Computed values

r2SCAN gives CsAgO in Cmcm a crystal density of 4.74 g/cc, a ΔE vs. competing phases of 34 meV/atom and a cohesive energy per atom of 2.96 eV per atom. In experiments on CsAgO (KAgO type, I-4), the density is 5.1 g/cm³ (directly measured density).

rev-vdW-DF2 predicts that Si3I3Cl5 in P1 has an atomic volume of 34.3 A^3/atom.

PBE predicts that Na2ZnSiO4 in Pc has a formation energy from the elements of -2.13 eV per atom.

r2SCAN gives EuSi in Cmcm a bulk elastic modulus of 54 GPa.

r2SCAN predicts that Ca2LaPb in P4/mmm has a magnetic moment of 0.11 μB per atom.

r2SCAN+rVV10 predicts that Br2·H2O in Cmcm has a calculated band gap of 2.06 eV.

r2SCAN predicts that Li3MnRhO5 in C2/m has a calculated lowest direct bandgap of 1.41 eV.

the learned potential PET-OMATPES, at its own relaxed structure and not DFT's predicts that NiHf2Te4 in Pm has an equilibrium volume predicted by a machine-learned interatomic potential of 29.39 A^3/atom, a ML-potential energy of formation for structures optimised with the same potential of -0.891 eV per atom and a ML-potential decomposition energy (negative if stable, all structures relaxed with the same potential) of -22 meV/atom.

r2SCAN predicts that Na3BO3 in P6_3/m has a magnetic moment of 0.00 μB per atom.

r2SCAN predicts that InIrF6 in R-3 has a formation energy from the elements of -2.15 eV per atom.

PBE gives TlPb2Br5 in I4/mcm a magnetic moment of 0.00 μB per atom.

PBE predicts that YVO4 in P4/nbm (NSP calculation) has a calculated band gap of 2.23 eV. In experiments on YVO4 (I41/amd), the band gap is 3.8 eV.

PBE predicts that Li6Sb in Immm has an atomic volume of 20.1 A^3/atom.

r2SCAN+rVV10 gives ThHfBr8 in I-4m2 a formation energy from the elements of -1.68 eV per atom.

r2SCAN+U predicts that Sr3MnNb2O9 in P-3m1 has a band-edge d-orbital character (lesser of donor at the valence edge and acceptor at the conduction edge) of 59 %.

r2SCAN gives Y2Fe8Co9 in P6/mmm a crystal density of 7.68 g/cc, a ΔE vs. competing phases of 140 meV/atom, a cohesive energy per atom of 4.69 eV per atom and an electronic density of states at the Fermi level N(EF) of 0.43 per eV per atom.

r2SCAN gives Co3Sb4O6F6 in I-43m a magnetic moment of 0.00 μB per atom.

r2SCAN+rVV10 gives Ba2CuPdO4 in P2_1/m an atomic volume of 16.6 A^3/atom.

r2SCAN+rVV10 predicts that Bi3SbTe3 in R3m has a crystal density of 7.89 g/cc, a ΔE vs. competing phases of 1 meV/atom, a cohesive energy per atom of 2.76 eV per atom and an electronic density of states at the Fermi level N(EF) of 0.015 per eV per atom.

PBE+U gives Cr2SiO4 in Fddd a magnetic moment of 0.00 μB per atom.

r2SCAN+U fit to orders gives MnO in I-4m2 (transition: Néel) a MFA antiferromagnetic transition temperature T_N by energy-mapping analysis of 419 K, a θCW (fit to energies of magnetic configurations) of -1128 K, a magnon band width W_mag (fit to spin configurations) of 79 meV and a magnon velocity from energy mapping of 27.3 km s⁻¹. As measured, MnO (fcc, Fm-3m) has a Curie-Weiss temperature of -610 K.

HSEsol predicts that Cs2CuH3 in P63/mmc has a magnetic moment of 0.00 μB per atom.

HSE06 predicts that hexagonal LaBr3 has a calculated band gap of 4.65 eV. When LaBr3 (P63/m) is measured, the optical gap is 5.4 eV (10 K, synchrotron luminescence excitation spectra).

r2SCAN gives Sr3BiI3 in Pm-3m an atomic volume of 43.5 A^3/atom.

HSE06 gives LiLu2NbO6 in P-1 a formation energy from the elements of -3.14 eV per atom.

r2SCAN+U fit to orders gives LiNiFeO3 in Imm2 (transition: Néel) a θCW (fit to energies of magnetic configurations) of -381 K.

r2SCAN gives MgNiH4 in Cmcm an atomic volume of 7.2 A^3/atom.

r2SCAN+U gives CrAs2O7 in P2_1 a crystal density of 3.85 g/cc.

r2SCAN+rVV10 gives NbIrSi in F-43m a shear modulus of elasticity of 93 GPa and a Young modulus of 245 GPa.

r2SCAN predicts that TiN in Pm-3m has a magnetic moment of 0.15 μB per atom.

DD-RSH-CAM with spin-orbit coupling predicts that Pb2InTaO6 in Fm-3m has a calculated band gap of 3.83 eV.

r2SCAN gives TiVBe3 in P4/mmm a largest atom-resolved magnetic moment of 0.57 μB, a magnetization of 0.00 T, an unsigned degree of spin polarisation at EF of 0.0 % and a min(E_non-FM) − EFM of -5 meV per magnetic atom.